Calculated properties

1. ordered AgSe₀.₂₅S₀.₇₅ (Pm, monoclinic): DFT-PBEsol atomic volume 19.2 A^3/atom
2. HfBr₄ (P2/c, monoclinic): HSE06+D3 atomic volume 34.4 A^3/atom
3. NaAgAl2S4 (I-4), -2% biaxial strain in the (001) plane: DFT-r2SCAN atomic volume 21.8 A^3/atom
4. Cd2HgSeTe2 (Imm2): Stillinger-Weber (force field) atomic volume 31.8 A^3/atom
5. BiCuSrSe₃ (P2₁/m, monoclinic): PET-OMAD-S+D3(BJ) (machine-learned potential) atomic volume 24.3 A^3/atom
6. InAlO3 (R3m), -1.2% biaxial strain in the (11-20) plane: LAK atomic volume 11.0 A^3/atom
7. Li₂Cs₂SSe (P4mm, tetragonal): PET-OMat-S (machine-learned potential) atomic volume 28.5 A^3/atom
8. TaGaBa₂O₆ (Fm-3m, cubic): DFT-r2SCAN atomic volume 13.1 A^3/atom
9. Zr6Cr3IrPt2 (Cmmm): DFT-PBEsol (remark: doubtful: it relaxed to a cell whose proportions differ from the given one's by over 8%) atomic volume 17.0 A^3/atom
10. tI16-B₂CO, at a pressure of 10 GPa: DFT (LDA) atomic volume 6.1 A^3/atom
11. HgCd₃SSe₃ (Amm2, orthorhombic): DFT (LDA) atomic volume 26.2 A^3/atom
12. Pb₃Sn₅Si₂ (Cm, monoclinic): DFT (LDA) atomic volume 31.0 A^3/atom
13. AuAgS (P2₁/m, monoclinic): DFT-HSE06 atomic volume 24.6 A^3/atom
14. Ni₆NbSi (P-6m2, hexagonal): DFT-r2SCAN atomic volume 11.2 A^3/atom
15. Al₂InN₃ (P-3m1, trigonal), uniaxial strain ε = -0.8% along [11-20]: SG4 atomic volume 9.6 A^3/atom
16. RhV (Cmmm, orthorhombic): SevenNet-0 (machine-learned potential) atomic volume 13.7 A^3/atom [expt.: RhV (P4/mmm): volume = 13.58 Å³/atom (diffraction)]